Computed values

Q: What does PBEsol give for C15 Rh2Eu (-1.2% isotropic strain within the (001) plane)?
A: The magnetic moment is 2.11 μB per atom.

Task: estimate the PBEsol result for InRh2Pu2 (space group P4/mbm, tetragonal) (+1.5% shear, axes [110] and [001]).
Answer: density of states within about 0.2 eV of the Fermi level 2.711 states/eV per atom, spin polarisation near the Fermi level 82.64 %, largest spin moment on one atom 4.570 μB, energy relative to the unstrained cell 0.464 meV/atom and shear stress 0.497 GPa

In the lab, W2BiNaO8 (alloy, I41/a) shows a band gap of 3.47 eV (optical absorption).
Task: estimate the mTASK result for W2BiNaO8 (space group C2/m, monoclinic).
Answer: calculated smallest direct gap 4.045 eV

Q: What does PBEsol give for vacancy-ordered double perovskite SnCs2Br6?
A: The lowest optical phonon at the zone centre (negative if imaginary) is 30.31 cm⁻¹ and the birefringence (extraordinary less ordinary index) is 0.000.

Q: What does MS-PBEl give for Al2CoSn (space group P63/mmc) (on the lattice of Mg2CoSn)?
A: The magnetic moment is 0.25 μB per atom.

Q: What does r2SCAN give for Au2SrBaS2Cl2 (space group P4mm, tetragonal)?
A: The calculated band gap is 0.88 eV.

Task: estimate the vdW-DF-cx result for Al4Au3La2Ge (space group P-4m2, tetragonal) (uniaxially strained by -2% along [100]).
Answer: density of states within about 0.2 eV of the Fermi level 0.385 states/eV per atom

Q: What does PBEsol give for CrB-type NbB (space group Cmcm) (-1% uniaxial strain along [100])?
A: The density of states within about 0.2 eV of the Fermi level is 0.238 states/eV per atom, the mean Fermi velocity is 6.049 10⁵ m/s, the energy relative to the unstrained cell is 1.524 meV/atom and the uniaxial stress, positive in tension is -4.417 GPa.

Q: What does PBEsol give for PdCo2Si2 (space group P4/mbm, tetragonal) (-1.2% isotropic strain within the (100) plane)?
A: The calculated band gap is 0.00 eV.

Q: What does PBEsol give for Sc2SbPO6 (space group R3m)?
A: The transverse speed of sound in a polycrystal is 2.710 km/s and the elastic Debye temperature is 373.2 K.

Task: estimate the PBEsol+DMFT result for AlCr2ZrC2 (space group P63/mmc, hexagonal) (in the TiCr2AlC2 lattice).
Answer: largest lasting moment of a d shell in the paramagnet 0.629 μB, largest instantaneous moment of a d shell 2.011 μB and mass enhancement of the quasiparticles 1.605

Task: estimate the PET-OMat-S (machine-learned potential) result for Cu5Cd2S7 (space group R3m, rhombohedral).
Answer: lowest optical phonon at the zone centre (negative if imaginary) 16.79 cm⁻¹